- SiC (carborundum) (P3m1): WC V/N 11 Å³ per atom; vs experimental value: SiC (R3m): volume = 10.36 Å³/atom (diffraction)
- TiTaSi2 (R-3m): PBE V/N 17 Å³ per atom
- rock salt vanadium mononitride: GFN1-xTB (tight binding) V/N 8 Å³ per atom; vs experimental value: volume = 8.82 Å³/atom (293 K, diffraction)
- rutile (titania), -0.75% biaxial strain in the (001) plane: PBE V/N 11 Å³ per atom; vs experimental value: unstrained TiO2 (P42/mnm): volume = 10.38 Å³/atom (diffraction)
- GeSiO4 (P321): PBE V/N 17 Å³ per atom
- YAlGa6N8 (C2/m): GFN1-xTB (tight binding) V/N 11 Å³ per atom
- InGaS2 (P-6m2): LDA V/N 23 Å³ per atom
- FeTiO3 (R3m): PBE V/N 14 Å³ per atom; vs experimental value: FeTiO3 (R-3): volume = 10.53 Å³/atom (diffraction)